{"compound": "In2Cu2Hf2Se5S", "space_group": "Pm", "system": "-3% uniaxial strain along [100]", "method": "LDA", "calculated minimum vertical band gap [eV]": 0.367}
{"compound": "monoclinic Cu2GeS3", "space_group": "Cc, #9", "system": "under biaxial strain of -1% in the (100) plane", "method": "GLLB-SC", "calculated minimum vertical band gap [eV]": 1.256, "experimental value": "unstrained Cu2GeS3 (Cc): band gap = 1.59 eV (exciton photoluminescence)"}
{"compound": "Cs2NaLi2Br5", "space_group": "P1, #1", "system": "uniaxial strain ε = +3% along [100]", "method": "evGW0@r²SCAN", "calculated minimum vertical band gap [eV]": 7.086}
{"compound": "CaAl2S4", "space_group": "I422", "system": "+1.6% uniaxial strain along [100], other dimensions held", "method": "HSE06", "calculated minimum vertical band gap [eV]": 4.794, "experimental value": "unstrained CaAl2S4 (Fddd): band gap = 4.63 eV (single crystal, 300 K, optical energy gap)"}
{"compound": "Cs2PdTe2", "space_group": "Immm", "method": "LDA", "calculated minimum vertical band gap [eV]": 1.200}
{"compound": "NiAs-type MgTe", "system": "uniaxial strain ε = +1% along [11-20]", "method": "LC-ωPBE", "calculated minimum vertical band gap [eV]": 7.239, "experimental value": "unstrained MgTe (F-43m): band gap = 3.6 eV"}
{"compound": "Li3POSe3", "space_group": "Cm, #8", "method": "r²SCAN", "calculated minimum vertical band gap [eV]": 2.923}
{"compound": "Al3Ga4N4P3", "space_group": "Imm2, #44", "method": "r²SCAN+rVV10", "calculated minimum vertical band gap [eV]": 0.346}
{"compound": "CF5NS2", "space_group": "P-1, #2", "system": "under biaxial strain of +1% in the (100) plane", "method": "HSE06+D3", "calculated minimum vertical band gap [eV]": 4.834}
{"compound": "chalcopyrite CdGeAs2", "space_group": "I-42d", "system": "at 0.5 GPa", "method": "GW (G0W0@HSE06)", "calculated minimum vertical band gap [eV]": 0.676, "experimental value": "CdGeAs2 (I-42d) at ambient pressure: band gap = 0.53 eV"}
{"compound": "HfW2O8", "space_group": "P-3m1, #164", "system": "under biaxial strain of -1% in the (0001) plane", "method": "HSE06+D3(BJ)", "calculated minimum vertical band gap [eV]": 5.145}
{"compound": "Ag2VPO6", "space_group": "C2/m", "system": "-1% biaxial strain in the (100) plane", "method": "r²SCAN", "calculated minimum vertical band gap [eV]": 1.920}
{"compound": "Cd6MgZnS6Se2", "space_group": "Fmm2, #42", "system": "(010)-plane biaxial strain: +3.6%, cell clamped out of plane", "method": "M06-SX", "calculated minimum vertical band gap [eV]": 1.874}
{"compound": "Ga4AlInN6", "space_group": "Cmmm, #65", "system": "uniaxial strain ε = -0.8% along [001]", "method": "HSE06", "calculated minimum vertical band gap [eV]": 2.644, "E_strain [meV/atom]": 0.553, "axial stress under uniaxial loading (tensile positive) [GPa]": -2.087}
{"compound": "AgPS", "space_group": "Pnma, #62", "system": "[010]–[100] shear strain: +3%", "method": "HSE06", "calculated minimum vertical band gap [eV]": 1.042, "E_strain [meV/atom]": 0.376, "shearing stress [GPa]": 0.184}
{"compound": "Ni2In-type CaH2", "space_group": "P6_3/mmc, #194", "system": "initial space group P63/mmc", "method": "HSE06", "calculated minimum vertical band gap [eV]": 3.479, "50th-percentile optical transition energy [eV]": 6.628}
{"compound": "Ga3Al5N8", "space_group": "Pm, #6", "system": "ordered, space group Pm, 58% unlike pairs", "method": "PBE0@PBE", "calculated minimum vertical band gap [eV]": 5.311}
{"compound": "BaCaPb", "space_group": "Pnma, #62", "system": "at 3 GPa", "method": "HSE06", "calculated minimum vertical band gap [eV]": 0.638}
{"compound": "HgZn5S5Se", "space_group": "P3m1", "system": "-2.4% uniaxial strain along [0001]", "method": "r²SCAN", "calculated minimum vertical band gap [eV]": 1.543}
{"compound": "C12H16NiO2Se8", "space_group": "P-1, #2", "system": "cell parameters taken from C12H16NiO2S8", "method": "rVV10", "calculated minimum vertical band gap [eV]": 0.363}
{"compound": "beta-Ga2O3", "space_group": "C2/m", "method": "HSE06@PBE", "calculated minimum vertical band gap [eV]": 4.023, "experimental value": "smallest direct gap = 4.9 eV (β, ARPES)"}
{"compound": "In2Ga3Al3P8", "space_group": "P3m1, #156", "method": "r²SCANh", "calculated minimum vertical band gap [eV]": 1.975}
{"compound": "CSe2", "space_group": "Cmce", "system": "at 1 GPa", "method": "HSE06+D3", "calculated minimum vertical band gap [eV]": 2.814, "ΔH relative to R-3c [meV/atom]": -10.49}
{"compound": "AlB2N2P", "space_group": "P3m1, #156", "method": "GLLB-SC", "calculated minimum vertical band gap [eV]": 1.218}